First-principles data

| Crystal | Space group | Case | expt. | Method | Remark | Result |
|---|---|---|---|---|---|---|
| orthorhombic ordered Hf0.5Zr0.5O2 | P2_12_12 | - | - | hybrid DFT (HSE06) | - | E_f -3.59 eV per atom |
| Cu2MgSiSe2S2 | C2 | - | - | the study of doping limits (r²SCAN, against HSE06's band edges) | - | n-type doping limit (E_CBM − E_F) 1.397 eV; Fermi-level limit for hole doping, measured upward from the top of the valence band 0.09 eV |
| monoclinic Lu4MnS7 | Cm | - | - | DFT (r2SCAN) | - | E_f -2.08 eV per atom |
| triclinic In2SiS3 (010) surface | P-1 | - | - | r²SCAN+rVV10 | - | electron affinity (semilocal DFT) 3.32 eV; semilocal ionisation potential IP = E_vac − E_V 4.91 eV |
| hexagonal BaPd2Zn3 | P6/mmm | - | - | DFT (r2SCAN) | - | bulk modulus B 79 GPa |
| Zn12Ge5O20(CO4) | P1 | (100) surface | - | DFT (r2SCAN) | - | surface energy γ 1.05 J/m^2 |
| orthorhombic Ag2O3 | Fdd2 | - | density 7.084 g/cm³ | DFT (r2SCAN) | - | mass density 7.00 g/cm^3; E_hull (compound itself excluded from the hull) 86 meV/atom; cohesive energy E_c 2.90 eV per atom |
| orthorhombic DyNiSi2 | Cmcm | - | - | DFT (r2SCAN) | - | average volume per atom 16.0 Å^3/atom |
| monoclinic AgCdInS3 (010) surface | Cc | - | - | r²SCAN+rVV10 | - | ionization potential (IP) 5.97 eV |
| Hf2Pd2In | P4/mbm | - | - | DFT (r2SCAN) | - | modulus of rigidity 59 GPa; modulus of elasticity in tension 156 GPa |
| vacancy-ordered double perovskite Rb2TiCl6 | - | - | volume 27.13 Å³/atom (diffraction) | r²SCAN+rVV10 | - | average volume per atom 26.5 Å^3/atom |
| CuGa7Si8O28 | P1 | no spin | - | DFT (r2SCAN) | - | mass density 4.23 g/cm^3; cohesive energy E_c 5.65 eV per atom |
| hexagonal MnAl6Si2 | P-62m | - | - | DFT (r2SCAN) | - | E_f 0.03 eV per atom |
| tetragonal PbSn4Te5 (110) surface | I4/mmm | - | - | r²SCAN+rVV10 | about 0.7 eV more on a face of like energy | electron affinity (semilocal DFT) 3.74 eV; semilocal ionisation potential IP = E_vac − E_V 3.96 eV |
| rhombohedral Rh3AsSe7 | R3 | - | - | r²SCAN+rVV10 | - | bulk modulus B 98 GPa |
| orthorhombic ordered Mg0.5Zn0.5 | Pmma | - | - | DFT (r2SCAN) | - | modulus of rigidity 25 GPa; modulus of elasticity in tension 67 GPa |
| orthorhombic ZrGe | Pnma | - | - | r²SCAN+rVV10 | - | average volume per atom 18.6 Å^3/atom |
| triclinic CuTiO3 | P-1 | - | - | r²SCAN+U | - | E_f -2.27 eV per atom |
| orthorhombic V36C23Cl | Pmm2 | non-spin-polarized | - | DFT (r2SCAN) | - | mass density 6.04 g/cm^3; cohesive energy E_c 6.30 eV per atom; density of states at the Fermi level 0.459 per eV per atom |
| CdZnSe2 | P-4m2 | - | - | r²SCAN+rVV10 | - | mass density 5.51 g/cm^3; E_hull (compound itself excluded from the hull) 14 meV/atom; cohesive energy E_c 2.86 eV per atom |
| monoclinic Ag2MgSiO4 | Pc | - | - | hybrid DFT (HSE06) | - | average volume per atom 13.2 Å^3/atom |
| tetragonal LaNb4O6 | P4/mmm | - | - | DFT (r2SCAN) | - | average volume per atom 12.7 Å^3/atom |
| rhombohedral YAuO2 | R-3m | - | - | DFT (r2SCAN) | - | E_f -2.44 eV per atom |
| RuIr2 | P-3m1 | - | - | DFT (r2SCAN) | - | total magnetic moment per atom 0.00 μB/atom |